rev-vdW-DF2 predicts that a sheet of GeSe2 [P-3m1] (4 layers) has a vacuum work function of 5.77 eV.
PBE gives the (11-20) face of Pd-In-Sn compound PdInSn2 [P-3m1, no. 164] (6.7 Å thick film) a vacuum work function of 4.29 eV.
PBE+D3 gives the (001) face of strontium copper oxide (Sr2CuO3) [Immm, no. 71] (6.4 Å thick film) a vacuum work function of 2.01 eV.
r2SCAN gives the (010) surface of C54 TiGe2 [Fddd] (8.7 Å film) a vacuum work function of 4.49 eV.
PBEsol gives alpha-Ti(11-20) surface [P63/mmc, no. 194] (8.7 Å thick film) a vacuum work function of 3.27 eV. Measurements on Ti (P63/mmc) find a work function of 4.33 eV.
PBE predicts that the (010) face of Ga-Al compound GaAl [Cm, no. 8] (8.9 Å thick film) has a vacuum work function of 3.86 eV.
RPBE predicts that the (11-20) face of Co-Ni-Cu compound CoNiCu [P3m1, no. 156] (3.7 Å thick film) has a vacuum work function of 3.98 eV.
PBE gives the (100) surface of SrAu2As2 [P4/nmm] (9.0 Å film) a vacuum work function of 4.18 eV.
PBEsol predicts that the (101) face of nickel thallium sulfide (Ni2TlS2) [I4/mmm, no. 139] (10.7 Å thick film) has a vacuum work function of 4.88 eV.
r2SCAN predicts that the (100) surface of NiCu5 [C2/m] (6.1 Å film) has a vacuum work function of 4.91 eV.
PBEsol predicts that a slab cut parallel to the (0001) plane of Pb (roughly 15 Å in thickness, outermost Pb sites occupied by Sn) has a vacuum work function of 3.92 eV.
PBEsol predicts that beta-AuSe(010) surface (3.8 Å thick film) (remark: doubtful) has a vacuum work function of 4.45 eV.
PBE gives the (010) surface of PbSi2Ge3 [Imm2] (18.3 Å film) a vacuum work function of 4.41 eV.
PBE+D3(BJ) predicts that the (110) surface of rock-salt LuS [Fm-3m] (7.5 Å film) has a vacuum work function of 3.16 eV.
r2SCAN gives an In_{Sn} center in a sheet of hafnium tin molybdenum sulfide (HfSnMoS6) (1 out of 4) (remark: doubtful) a vacuum work function of 6.04 eV.
WC gives the (100) face of lanthanum rhodium arsenide (LaRh2As2) [P4/nmm, no. 129] (8.7 Å thick film) a vacuum work function of 3.85 eV.